Computed values

| Crystal | Symmetry | Case | Functional | Remark | Result | measured |
|---|---|---|---|---|---|---|
| Al<sub>7</sub>P<sub>4</sub>As<sub>3</sub> | No. 160 | V<sub>As</sub><sup>0</sup> (site 3 of 3), 42-atom cell, from the pure elements | PET-OMat-S (machine-learned potential) | - | formation enthalpy 3.50 eV | - |
| CoNi<sub>3</sub>B<sub>2</sub> (110) surface | No. 42 | 3.6 Å film | PBE | - | surface energy 2.26 J/m2 | - |
| α-quartz silica (0001) surface | - | 5.5 Å film | RPBE | - | CBM depth below vacuum 4.63 eV | SiO2 (amorphous): electron affinity = 0.9 eV (300 K, approximate) |
| Li<sub>4</sub>AgCuSb<sub>2</sub> | No. 160 | - | PBE | - | elastic stiffness coefficient c<sub>13</sub> 15.57 GPa; elastic stiffness coefficient c<sub>33</sub> 120.4 GPa; elastic stiffness coefficient c<sub>44</sub> 23.11 GPa | - |
| TaWS<sub>2</sub>Se<sub>2</sub> | No. 187 | V<sub>Se</sub><sup>0</sup>, 24-atom cell | PBE | doubtful | N(E) within ~0.4 eV of E<sub>F</sub> 0.408 states/eV per atom | - |
| zinc telluride (ZnTe) | - | (110) slab, 10.9 Å film | HSE06@PBE | - | calculated band gap 2.40 eV | bulk ZnTe (F-43m): band gap = 2.26 eV |
| SnSiO4 | C2221 | Cl substituting for O (site 2 of 2), 12.5% Cl | r2SCAN | - | net μ<sub>spin</sub> per cell 1 μB; maximum spin magnetic moment on a single atom 0.420 μB | - |
| matlockite-type BaFCl | No. 129 | - | PBE | - | volume per atom 24.2 Å³ per atom | volume = 23.56 Å³/atom (diffraction) |
| Cd3SSeTe | P3m1, #156 | neutral vacant selenium site, 24-atom cell, from the pure elements | PET-OMat-S+D3(BJ) (machine-learned potential) | - | formation enthalpy 2.61 eV | - |
| In<sub>4</sub>Al<sub>2</sub>As<sub>5</sub>N | No. 8 | - | PBE | - | average distance from N to its 2 nearest neighbors 1.910 Å; average distance from As to its 2 nearest neighbors 2.560 Å | - |
| Ga<sub>3</sub>AlP<sub>4</sub> | No. 8 | - | PET-OMAD-S (machine-learned potential) | - | volume per atom 20.2 Å³ per atom | - |
| calcium copper oxychloride (Ca<sub>2</sub>CuO<sub>2</sub>Cl<sub>2</sub>) | No. 139 | (100) slab, 3.8 Å film | PBEsol | - | N(E) within ~0.2 eV of E<sub>F</sub> 0.204 states/eV per atom | - |